Computed values

1. BaCd2O4Zn [No. 123]: DFT (PBE) theoretical band gap 0.00 eV
2. MnO2Zn [No. 26], biaxial ε_∥ = -1%, (001) plane: rigid-ion Morse (force field) energy relative to the unstrained cell 0.970 meV/atom, mean in-plane stress, positive in tension -1.267 GPa
3. BiCl12K4Nb [No. 166]: MACE-MPA-0 (machine-learned potential) energy of formation -1.64 eV/atom
4. Co3Ga2Mn3 [No. 115]: revTPSS (remark: doubtful: it includes the strain energy of another functional's geometry) energy of formation -0.16 eV/atom
5. HfGeO4 [Cmmm]: r2SCAN+D3(BJ) transverse speed of sound in a polycrystal 3.938 km/s, elastic Debye temperature 589.5 K
6. GeSi7 [No. 215]: HSE06@PBE theoretical band gap 0.97 eV
7. CaCeFe2O6 [No. 155], P = 2 GPa: PBEsol+U theoretical band gap 0.00 eV
8. GaInPSb [No. 25]: MACE-MPA-0 (machine-learned potential) energy of formation -0.18 eV/atom
9. Ag6AuIn4Ni [No. 8]: r2SCAN meta-GGA density of states within about 0.4 eV of the Fermi level 0.328 states/eV per atom
10. tetragonal germanium oxide, +2% strain applied along the [100] axis: MACE-MPA-0 (machine-learned potential) volume 9.8 Å³/atom; vs observed: unstrained GeO2 (P42/mnm): volume = 9.20 Å³/atom (diffraction)
11. AuHO [No. 70]: BLYP bulk modulus 98 GPa
12. CdCu2Se4Zr [No. 121]: SevenNet-l3i5 (machine-learned potential) energy of formation -0.57 eV/atom
13. Al3As3In2P2 [No. 44], fixed Ga2Al3P2As3 cell: revTPSS hole mass (harmonic mean over directions) 0.253 m_e
14. Mg4SeTe3 [P-4m2], +1.5% biaxial strain in the (100) plane, other dimensions held: MACE-MPA-0 (machine-learned potential) energy relative to the unstrained cell 3.896 meV/atom, mean in-plane stress, positive in tension 1.239 GPa
15. Li2Co3BiO8 [R-3m]: PBE+U largest spin moment on one atom 0.000 μB
16. wurtzite gallium mononitride: PET-OMAD-S (machine-learned potential) energy relative to the zinc blende structure -4.09 meV/atom
17. HfN4Si2 [No. 9], -2.4% strain applied along the [100] axis: DFT (PBE) lattice constant a 6.119 Å, lattice constant b 9.738 Å, lattice constant c 5.730 Å, density 6.400 g/cm³, mean distance to the nearest neighbour 1.762 Å, shortest distance from Si to its first shell of neighbours 1.668 Å
18. ZrSnS4, sheet: PW91 theoretical band gap 0.29 eV
19. BiCuSeO [P4/nmm], +1.6% uniaxial strain along [100]: DFT (PBE) theoretical smallest direct gap 0.178 eV
20. gallium monotelluride, nanosheet: r2SCAN meta-GGA electron affinity 3.70 eV
21. rutile ZnF2 [P42/mnm]: HSE06@PBE theoretical band gap 6.09 eV; vs observed: band gap = 7.0 eV
22. GeI2LaLu, nanosheet: DFT (PBE) mean electron mass 0.26 m_e
23. La2TiBiO6 [R3], at 2 GPa: MACE-MPA-0+D3(BJ) (machine-learned potential) volume 15.1 Å³/atom
24. In2PSb [No. 160], +2.4% strain along [1-100], no Poisson relaxation: SevenNet-l3i5 (machine-learned potential) energy relative to the unstrained cell 3.819 meV/atom, uniaxial stress, positive in tension 1.597 GPa